[r²SCAN] FeSbS4 [P-6m2]: near-Fermi-level density of states (DOS, window half-width ≈ 0.2 eV) = 0.400 states/eV per atom, spin polarisation near the Fermi level = -10.17 %, largest local magnetic moment (spin contribution) = 2.584 μB
[r²SCAN] SrCaCd4Bi4 [P2/m] (remark: doubtful): near-Fermi-level density of states (DOS, window half-width ≈ 0.2 eV) = 0.038 states/eV per atom
[r²SCAN] Pb3Zr2TiO9 [Pm], -1.6% (010) biaxial strain: longest Zr–neighbour distance in the first coordination sphere = 2.198 Å, perpendicular strain ε⊥ along the (010) normal = 1.181 %
[GFN1-xTB (tight binding)] cubic GaP: V/N = 23 Å³ per atom [measured: volume 20.24 Å³/atom (diffraction)]
[HSE06@PBE] BaPbO3 [Imma] (remark: doubtful: the k-points may have missed a band edge, or a crossing of bands): calculated VBM–CBM gap = 0.5 eV
[PET-MAD-S 1.6 (machine-learned potential)] YSc2InN4 [P2/m], uniaxial ε_[001] = +1%, ε⊥ = 0: elastic strain energy = 1.402 meV/atom, σ (uniaxial, tension positive) = 3.498 GPa
[optB88-vdW] NbSSe [P63mc]: formation energy from the elements = -1.1 eV per atom
[GGA-PBEsol] Ag2GeO3 [Pmmn]: formation energy from the elements = -0.8 eV per atom
[MACE-MPA-0 (machine-learned potential)] Ba2NdIn [Fm-3m]: V/N = 40 Å³ per atom
[GGA-PBEsol] Ba4Nb2O9 [P63/m], +0.8% (0001) biaxial strain: a-axis length = 6.101 Å, unit-cell parameter c = 16.38 Å, density ρ = 5.531 g cm⁻³, average nearest-neighbor distance = 2.150 Å, shortest O–X distance (X in the first shell) = 1.889 Å, longest O–neighbour distance in the first coordination sphere = 2.159 Å
[MACE-MPA-0 (machine-learned potential)] HfSn2GeO8 [Cmm2]: V/N = 12 Å³ per atom
[GFN1-xTB (tight binding)] GeSi5 [I-4m2], -0.5% (110) biaxial strain: elastic strain energy = 0.451 meV/atom, average of the two in-plane principal stresses (tension taken as positive) = -0.651 GPa
[GGA-PBEsol] Zn2Cd4SeTe5 [Pmm2], +2.4% biaxial strain in the (010) plane, other dimensions held: electron band mass = 0.05 m₀
[GGA-PBEsol] Mo2Cu [P-3m1]: formation energy from the elements = 0.4 eV per atom
[GGA-PBEsol] ordered Ga0.2Al0.8P0.8As0.2 [R3m] (remark: without LO-TO splitting): highest phonon wavenumber at q = 0 (without LO–TO splitting) = 466 cm⁻¹
[PET-OMat-S (machine-learned potential)] In2GaAs3 [I-4m2]: V/N = 28 Å³ per atom
[HSE] MoSSe, two-dimensional structure: calculated VBM–CBM gap = 2.1 eV
[r²SCAN] MnP-type IrSi, +6.75% shear deformation between [100] and [010]: wavenumber of the lowest-lying optical phonon at the Brillouin zone centre (negative if imaginary) = 81.83 cm⁻¹
[GGA-PBE] Ni2AlAs [Pmc21], -3% (010) biaxial strain, out-of-plane dimension fixed: near-Fermi-level density of states (DOS, window half-width ≈ 0.2 eV) = 0.352 states/eV per atom, elastic strain energy = 26.01 meV/atom, average of the two in-plane principal stresses (tension taken as positive) = -10.95 GPa
[SevenNet-l3i5 (machine-learned potential)] CoAl3 [Pm-3m], +2.4% strain applied along the [111] axis: wavenumber of the lowest-lying optical phonon at the Brillouin zone centre (negative if imaginary) = 111.7 cm⁻¹
[rigid-ion Morse (force field)] ordered Sn0.75Ge0.25O2 [I-42m], +1.2% (001) biaxial strain: V/N = 11 Å³ per atom
[GGA-PBEsol] La4Zr3O12 [R-3]: calculated VBM–CBM gap = 3.9 eV
[GGA-PBEsol] Pb2CGe [P-4m2] (remark: doubtful): mean magnitude of the group velocity on the Fermi surface = 4.131 10⁵ m/s
[LAK] HfSn5N8 [I-4]: calculated VBM–CBM gap = 1.1 eV
[GGA-PBE] TiWN2 [P-6m2], -1% (0001) biaxial strain: mean magnitude of the group velocity on the Fermi surface = 2.228 10⁵ m/s, elastic strain energy = 4.354 meV/atom, average of the two in-plane principal stresses (tension taken as positive) = -7.448 GPa
[GGA-PBEsol] AgNO3 [R3c], -2% uniaxial strain along [0001]: V/N = 13 Å³ per atom [measured: unstrained AgNO3 (Pbca): volume 12.97 Å³/atom (diffraction)]
[MEAM (force field)] MnFe3Ni4 [P2/m]: V/N = 12 Å³ per atom
[optB88-vdW] Sb4NI [P3m1]: calculated VBM–CBM gap = 0.0 eV
[HSE06@PBE] Al2SeS [P-6m2]: calculated VBM–CBM gap = 1.9 eV
[r2SCAN+rVV10] MnZnO2 [I41/amd]: near-Fermi-level density of states (DOS, window half-width ≈ 0.2 eV) = 0.041 states/eV per atom, spin polarisation near the Fermi level = 83.50 %, largest local magnetic moment (spin contribution) = 4.531 μB
[r2SCAN+D3(BJ)] SnZnO2 [P4mm], P = 2 GPa: a-axis length = 3.841 Å, unit-cell parameter c = 11.89 Å, density ρ = 6.134 g cm⁻³, average nearest-neighbor distance = 2.079 Å, shortest Sn–X distance (X in the first shell) = 2.206 Å, longest Sn–neighbour distance in the first coordination sphere = 2.240 Å
[GGA-PBE] HfTaSe4, sheet, +2% uniaxial strain in its plane, at right angles to a shortest lattice vector, other dimensions held: calculated VBM–CBM gap = 0.0 eV